alpha-NiS [#194] | TPSS | electronic density of states near the Fermi level (within about 0.2 eV): 0.648 states/eV per atom | average band velocity magnitude at EF: 3.364 10⁵ m/s
zinc-blende SeZn, under 1.5 GPa pressure | PBEsol | unit cell dimension a: 5.598 Å | ρ: 5.466 g/cc | average nearest-neighbour interatomic distance: 2.424 Å | shortest Zn–X distance (X in the first shell): 2.424 Å | maximum distance from Zn to its first-shell neighbors: 2.424 Å | relative volume change: -2.131 %; vs observed: SeZn (F-43m) at ambient pressure: density = 5.266 g/cm³; SeZn (cubic, F-43m) at ambient pressure: a = 5.671 Å
hexagonal NTi2Y [#194] | PET-OMat-S (machine-learned potential) (remark: without LO-TO splitting) | ω_max(Γ): 520 1/cm
cubic AgAlLi2 [#216] | WC | electronic density of states near the Fermi level (within about 0.2 eV): 0.321 states/eV per atom | average band velocity magnitude at EF: 10.05 10⁵ m/s
NaHF2 [R-3m] | PBEsol | calculated Eg (direct): 7.077 eV
sphalerite (SZn), (001) biaxial strain, ε = +1.2% | SevenNet-0 (machine-learned potential) (remark: without LO-TO splitting) | ω_max(Γ): 230 1/cm; vs observed: unstrained SZn (F-43m): highest zone-centre phonon = 278 cm⁻¹ (at 16 K, by Raman scattering)
rock-salt BaS [Fm-3m], +2.4% biaxial strain in the (001) plane | PBE | lowest ω_opt(Γ) (< 0 if imaginary): 106.7 1/cm
cubic Ba3SrTe4 [#221] | PET-OMAD-S (machine-learned potential) | compression modulus: 32 GPa
tetragonal AlCoIrTi [#99] | PET-OMat-S (machine-learned potential) | elastic stiffness coefficient c44: 99.29 GPa | Poisson's ratio from the Hill-averaged bulk and shear moduli: 0.318 | longitudinal sound velocity vl (polycrystalline): 5.364 km/s | S-wave velocity of the polycrystalline material: 2.770 km/s | Debye temperature from elastic constants: 387.2 K
cubic F2Ti [#225] | PET-OMat-S (machine-learned potential) | lowest ω_opt(Γ) (< 0 if imaginary): 283.3 1/cm
tetragonal Ca2SeTe [#123] | PBE0 (remark: doubtful: it includes the strain energy of another functional's geometry) | excess enthalpy over a mechanical mixture of Fm-3m CaSe and Fm-3m CaTe: 46.69 meV atom⁻¹
zinc-blende BN, (110) biaxial strain, ε = +2% | GFN1-xTB (tight binding) | cell volume per atom: 6.1 Å3/atom; vs observed: unstrained BN (F-43m): volume = 5.91 Å³/atom (diffraction)
monoclinic GeO2 [#9] | HSE06@PBE | calculated band gap: 5.46 eV; vs observed: GeO2 (rutile, P42/mnm): band gap = 4.68 eV
InAl2P2As [I-4m2] | PBEsol | elastic stiffness coefficient c13: 57.79 GPa | elastic stiffness coefficient c33: 107.8 GPa | elastic stiffness coefficient c44: 50.69 GPa | Poisson's ratio from the Hill-averaged bulk and shear moduli: 0.280 | HV (empirical estimate): 5.858 GPa | longitudinal sound velocity vl (polycrystalline): 5.850 km/s
graphite (C) [#194], (0001) biaxial strain, ε = +1.2% | rev-vdW-DF2 | unit cell dimension a: 2.495 Å | unit-cell edge length c: 6.616 Å | ρ: 2.237 g/cc | average nearest-neighbour interatomic distance: 1.440 Å | shortest C–X distance (X in the first shell): 1.440 Å | maximum distance from C to its first-shell neighbors: 1.440 Å; vs observed: unstrained C (graphite (A9), P63/mmc): a = 2.46, c = 6.75 Å; unstrained C (hexagonal diamond (lonsdaleite, 2H), P63/mmc): density = 3.52 g/cm³ (theoretical density from lattice constants)
cubic NZr, strained +2.25% in shear between [110] and [001] | PBEsol | average nearest-neighbour interatomic distance: 2.276 Å | shortest N–X distance (X in the first shell): 2.276 Å | maximum distance from N to its first-shell neighbors: 2.276 Å
rhombohedral C2MoTiW [#160] | LDA | electronic density of states near the Fermi level (within about 0.2 eV): 0.701 states/eV per atom
tetragonal SSeSr2 [#123] | PBEsol | compression modulus: 49 GPa
rhombohedral C2CrTi [#166] | PBEsol | ΔEf: -0.44 eV/atom
tetragonal Al2AsP [#115], m/n superlattice, m = 1, n = 1 | PET-OMat-S+D3(BJ) (machine-learned potential) | lattice thermal conductivity at 300 K, averaged over x, y and z: 53.92 W m⁻¹ K⁻¹ | basal-plane (⊥ c) lattice thermal conductivity at T = 300 K: 56.39 W m⁻¹ K⁻¹ | κL along the c axis at 300 K: 48.98 W m⁻¹ K⁻¹ | average lattice thermal conductivity of the isotopically pure crystal at 300 K: 53.92 W m⁻¹ K⁻¹
tetragonal HgS3Zn2 [#119] | PBEsol (remark: doubtful) | average high-frequency dielectric constant: 7.572 | lattice thermal conductivity at 300 K, averaged over x, y and z: 3.180 W m⁻¹ K⁻¹ | basal-plane (⊥ c) lattice thermal conductivity at T = 300 K: 4.024 W m⁻¹ K⁻¹ | average lattice thermal conductivity of the isotopically pure crystal at 300 K: 3.272 W m⁻¹ K⁻¹ | directionally averaged long-wavelength refractive index: 2.752
hexagonal MoP [#187], -1% [11-20] uniaxial strain | PBE | electronic density of states near the Fermi level (within about 0.2 eV): 0.397 states/eV per atom | average band velocity magnitude at EF: 6.115 10⁵ m/s | free-carrier plasma energy averaged over all directions: 5.426 eV | direction-averaged ρλ: 11.24 10⁻¹⁶ Ω m² | energy relative to the unstrained structure: 1.253 meV atom⁻¹ | uniaxial stress (tension positive): -2.814 GPa
trigonal BeS2Zn [#156], -1% [0001] uniaxial strain | PBEsol | directionally averaged hole effective mass (harmonic mean): 0.558 mₑ | G_Hill: 44.21 GPa | Young's modulus E in the Hill approximation: 113.6 GPa | elastic stiffness coefficient c11: 143.1 GPa | elastic stiffness coefficient c12: 59.04 GPa
α-AlF3 [R-3c] | revTPSS | cell volume per atom: 11.0 Å3/atom; vs observed: volume = 10.90 Å³/atom (diffraction)
cubic PtSiZr [#216] | LDA | Poisson's ratio from the Hill-averaged bulk and shear moduli: 0.327 | longitudinal sound velocity vl (polycrystalline): 5.320 km/s | S-wave velocity of the polycrystalline material: 2.701 km/s | Debye temperature from elastic constants: 341.2 K
O3-NaO2Sc, (0001) biaxial strain, ε = -1% | PET-OMat-S (machine-learned potential) | cell volume per atom: 11.8 Å3/atom; vs observed: unstrained NaO2Sc (R-3m): volume = 11.77 Å³/atom (diffraction)
cubic BAs [F-43m], at 6 GPa | PBE | G_Hill: 132.9 GPa | Young's modulus E in the Hill approximation: 310.7 GPa | elastic stiffness coefficient c11: 295.8 GPa | elastic stiffness coefficient c12: 86.57 GPa | elastic stiffness coefficient c44: 156.0 GPa; vs observed: BAs (F-43m) at ambient pressure: C44 = 173 GPa (single crystal, 295 K, picosecond interferometry); BAs (cubic, F-43m) at ambient pressure: Young's modulus = 388 GPa (single crystal), C12 = 79.5 GPa (single crystal, 298 K); BAs (zinc blende, F-43m) at ambient pressure: shear modulus = 128 GPa (single crystal, from measured elastic constants), C11 = 285 GPa (single crystal, surface acoustic waves and picosecond ultrasonics)
Heusler LiPd2Si | PBEsol | cell volume per atom: 12.7 Å3/atom
bcc Ba | r2SCAN | electronic density of states near the Fermi level (within about 0.4 eV): 1.272 states/eV per atom
RbSnAs [P63mc] | LDA | directionally averaged hole effective mass (harmonic mean): 0.216 mₑ | G_Hill: 18.98 GPa | Young's modulus E in the Hill approximation: 47.29 GPa | elastic stiffness coefficient c11: 59.19 GPa | elastic stiffness coefficient c12: 20.27 GPa
tetragonal Co2NbRh [#123] | MACE-MPA-0 (machine-learned potential) | ΔEf: -0.26 eV/atom
Na2ClF [P4/mmm] | PBEsol | cell volume per atom: 17.9 Å3/atom